Computed values

beta-quartz GeO₂, at 3 GPa | r2SCAN meta-GGA | computed lowest direct bandgap: 4.122 eV; vs experiment: GeO2 (rutile, P42/mnm) at ambient pressure: band gap = 4.68 eV (10 K, optical absorption)
SiGe (space group R3̄m, no. 166), +2% uniaxial strain along [11-20] | DFT (PBEsol) | computed band-gap energy: 0.22 eV; vs experiment: Si0.5Ge0.5 (alloy, amorphous): optical gap = 1.45 eV (film, hydrogenated a-Si,Ge:H, about 50 at.% Ge, glow discharge, Tauc plot)